Computed values

Experiment gives Rb2GeF6 (P-3m1) a volume of 15.61 Å³/atom (diffraction). Calculations on trigonal rubidium hexafluorogermanate with r2SCAN+rVV10 yield an average volume per atom of 15.1 Å³/atom.
With r2SCAN, of the electrons alone, at long wavelengths, we obtain for cubic thallium hexafluoroaluminate (Tl3AlF6) [Fm-3m] a refractive index of 1.760 and a refractive index anisotropy (Δn) of 0.000.
With r2SCAN, we obtain for monoclinic silver magnesium indium sulfide (AgMg2InS4) [Cm] an average volume per atom of 23.6 Å³/atom.
With r2SCAN, we obtain for ZrGeO4 [I41/a] a ΔH_f of -2.80 eV atom⁻¹.
Calculations on trigonal rubidium hexafluorostannate(IV) (Rb2SnF6) [P-3m1] with r2SCAN yield a static ε_r of 6.3.
With r2SCAN, we obtain for cubic tungsten hydride (WH2) [Fm-3m] an average volume per atom of 7.1 Å³/atom.
With r2SCAN, we obtain for NaCuTe [P4/nmm] a theoretical energy gap of 1.26 eV.
With r2SCAN, we obtain for trigonal sodium lithium cadmium selenide (NaLiCdSe2) [P3m1] an ε_inf of 5.08, a min. optical phonon freq. (Γ point) of 64 cm-1 and an ω_max(Γ) with LO–TO splitting of 358 cm-1.
With a calculation of effective masses (r2SCAN on HSE06's structure, without spin-orbit coupling), we obtain for rhombohedral potassium lutetium oxide (KLuO2) [R-3m] a r2SCAN-calculated average m_h* of 1.69 mₑ, a DOS effective mass of electrons m_de of 1.25 mₑ, a m*_e along the lightest axis of 0.58 mₑ, a heaviest principal electron mass of 0.61 mₑ, an energy separation to the next conduction band at the CBM of 2.13 eV and a hole density-of-states effective mass of 3.53 mₑ.
With r2SCAN, of the electrons alone, we obtain for tetragonal CdTl2GeTe4 [I-42m] a refractive index of 3.460 and a refractive index anisotropy (Δn) of 0.088.
Calculations on rhombohedral K-Be-Bi compound K4BeBi2 [R-3m] with a fit to the RPA's screening (on r2SCAN's bands) yield a range-separation parameter of 1.00 Å⁻¹.
With PBEsol, we obtain for α-aluminium a constant-volume pressure rise per kelvin at room temperature from DFT-PBEsol of 4.83 MPa/K.
With r2SCAN+rVV10, we obtain for orthorhombic cesium silver tantalum selenide (CsAg2TaSe4) [Ama2] an incompressibility of 19 GPa.
Calculations on HgBeTe2 [I-42d] with r2SCAN yield a ΔH_f of -0.31 eV atom⁻¹.
With r2SCAN, we obtain for KLiTe [P4/nmm] a harmonic vibrational heat capacity per unit volume at 298 K calculated with r2SCAN of 1.30 MJ/(m³·K).
Calculations on tetragonal potassium calcium arsenide (KCaAs) [P4/nmm] with r2SCAN yield a ΔH_f of -1.04 eV atom⁻¹.
With Boltzmann equation in PBEsol, we obtain for rhombohedral dipotassium magnesium dicarbonate (K2Mg(CO3)2) [R-3m] (temperature: 300) an average phonon thermal conductivity at room temperature from Boltzmann transport with the PBEsol functional of 1.79 W/(m·K).
Calculations on LiZnSb [F-43m] with HSE06+D3 yield a theoretical energy gap of 1.29 eV.
With r2SCAN, we obtain for cubic YSr2SbO6 [Fm-3m] a magnetic moment per atom of 0.00 Bohr magnetons per atom.
Calculations on hexagonal potassium silver telluride (KAgTe) [P63/mmc] with r2SCAN+rVV10 yield a theoretical minimum direct energy gap of 0.98 eV.
With PBEsol, Reuss's bound at 300 K, we obtain for cubic Au-Ti-Al compound Au2TiAl [Fm-3m] a bulk modulus in the Reuss approximation at room temperature calculated with the PBEsol functional of 148 GPa.
With linear response in PBEsol, we obtain for L10 CdPt an EPC constant λ of 0.15.
With G₀W₀@r2SCAN (with r2SCAN's spin-orbit coupling added), we obtain for rhombohedral lutetium indium selenide (LuInSe2) [R-3m] a theoretical smallest direct gap from G0W0 with spin-orbit coupling of 2.41 eV and a theoretical minimum direct gap minus fundamental gap from G0W0 with spin-orbit coupling of 1.16 eV.
Calculations on trigonal lithium hexafluorostannate (Li2SnF6) [P-31m] with r2SCAN yield an average volume per atom of 10.6 Å³/atom.